{"formula": "Hf2Ir2CoNiAl2", "sg": "#115", "case": "under uniaxial strain of +2% in the [100] direction", "xc": "DFT-r2SCAN", "V/N [Å³ per atom]": 15}
{"formula": "Ba6SiGeO2", "sg": "I-42m", "case": "-3% uniaxial strain along [110]", "xc": "DFT-r2SCAN", "V/N [Å³ per atom]": 30}
{"formula": "Ti4PbSiN2", "sg": "#187", "xc": "DFT-HSE06", "lowest zone-centre optic mode frequency (negative when imaginary) [cm-1]": 63.51}
{"formula": "Sc2S3", "sg": "#70", "xc": "r²SCAN+D3(BJ)", "remark": "doubtful", "average electron effective mass [m₀]": 0.46}
{"formula": "Hf5Cd4Al", "sg": "#123", "xc": "AM05", "calculated energy gap [eV]": 0.0}
{"formula": "ordered Mg0.6Hg0.4Se", "sg": "#119", "xc": "PET-MAD-S 1.6 (machine-learned potential)", "V/N [Å³ per atom]": 28}
{"formula": "Na2SrBe2F8", "sg": "R-3m", "xc": "SevenNet-0+D3(BJ) (machine-learned potential)", "lowest zone-centre optic mode frequency (negative when imaginary) [cm-1]": -86.58}
{"formula": "PbCu3O4", "sg": "#7", "xc": "SevenNet-0 (machine-learned potential)", "remark": "doubtful: it relaxed to a cell whose proportions differ from the given one's by over 8%", "lowest zone-centre optic mode frequency (negative when imaginary) [cm-1]": 35.97}
{"formula": "MgNi2Al", "sg": "P63/mmc", "xc": "DFT-r2SCAN", "aggregate shear-wave velocity V_S [km/s]": 3.242, "Debye temperature from elastic constants [K]": 448.3}
{"formula": "Hg6SSe2Te3", "sg": "Pmm2", "xc": "DFT-r2SCAN", "bulk modulus B_0 [GPa]": 45}
{"formula": "C8H6S2", "sg": "#14", "xc": "r²SCAN+D3(BJ)", "V/N [Å³ per atom]": 11, "measured": "volume = 11.85 Å³/atom (173 K, diffraction)"}
{"formula": "TiMnIrGe", "sg": "#216", "xc": "MACE-MPA-0+D3(BJ) (machine-learned potential)", "bulk modulus B_0 [GPa]": 212}